DFT results

According to PET-OMAD-S (machine-learned potential), TaV3C2N2 (space group P3m1) has a single-crystal elastic constant C44 of 224.3 GPa, a Voigt-Reuss-Hill Poisson ratio ν_VRH of 0.228, an aggregate compressional wave velocity VP of 8.206 km s⁻¹, a transverse elastic wave velocity in the polycrystal of 4.874 km s⁻¹ and an elastic-constant Debye temperature TD of 764.3 K.

According to PET-OMat-S (machine-learned potential), NbTaTi (space group I4mm, tetragonal) has a single-crystal elastic constant C44 of 6.11 GPa, a Voigt-Reuss-Hill Poisson ratio ν_VRH of 0.448, an aggregate compressional wave velocity VP of 3.873 km s⁻¹, a transverse elastic wave velocity in the polycrystal of 1.187 km s⁻¹ and an elastic-constant Debye temperature TD of 153.8 K. In experiments on NbTaTi (alloy, Im-3m), the Debye temperature is 222 K (calorimetric, T³ term of normal-state heat capacity).

At the PET-OMat-S (machine-learned potential) level, ZnAu2Ni (space group P4mm, tetragonal) shows a single-crystal elastic constant C44 of 47.20 GPa, a Voigt-Reuss-Hill Poisson ratio ν_VRH of 0.418, an aggregate compressional wave velocity VP of 3.410 km s⁻¹, a transverse elastic wave velocity in the polycrystal of 1.282 km s⁻¹ and an elastic-constant Debye temperature TD of 175.3 K.

According to SevenNet-0 (machine-learned potential), PbAgLiF6 (space group P312, trigonal) has a single-crystal elastic constant C44 of 5.42 GPa, a Voigt-Reuss-Hill Poisson ratio ν_VRH of 0.421, an aggregate compressional wave velocity VP of 2.710 km s⁻¹, a transverse elastic wave velocity in the polycrystal of 1.001 km s⁻¹ and an elastic-constant Debye temperature TD of 137.3 K.

According to MACE-MPA-0 (machine-learned potential), Ba2KSbO (space group P4/mmm, tetragonal) has a single-crystal elastic constant C44 of 21.45 GPa, a Voigt-Reuss-Hill Poisson ratio ν_VRH of 0.262, an aggregate compressional wave velocity VP of 3.967 km s⁻¹, a transverse elastic wave velocity in the polycrystal of 2.254 km s⁻¹ and an elastic-constant Debye temperature TD of 236.5 K.

At the SevenNet-0 (machine-learned potential) level, Ni2Ta5 (space group I4/mmm, tetragonal) shows a single-crystal elastic constant C44 of 36.03 GPa, a Voigt-Reuss-Hill Poisson ratio ν_VRH of 0.424, an aggregate compressional wave velocity VP of 4.213 km s⁻¹, a transverse elastic wave velocity in the polycrystal of 1.526 km s⁻¹ and an elastic-constant Debye temperature TD of 204.2 K.

At the PET-MAD-S 1.6 (machine-learned potential) level, Sc3S4 (space group I4/mmm, tetragonal) shows a single-crystal elastic constant C44 of 47.16 GPa, a Voigt-Reuss-Hill Poisson ratio ν_VRH of 0.210, an aggregate compressional wave velocity VP of 7.106 km s⁻¹, a transverse elastic wave velocity in the polycrystal of 4.306 km s⁻¹ and an elastic-constant Debye temperature TD of 523.1 K.

At the PET-OMat-S (machine-learned potential) level, AlGa5PAs5 (space group P3m1, trigonal) shows a single-crystal elastic constant C44 of 33.73 GPa, a Voigt-Reuss-Hill Poisson ratio ν_VRH of 0.237, an empirical Vickers hardness estimate of 6.030 GPa, an aggregate compressional wave velocity VP of 4.995 km s⁻¹, a transverse elastic wave velocity in the polycrystal of 2.931 km s⁻¹ and an elastic-constant Debye temperature TD of 338.9 K.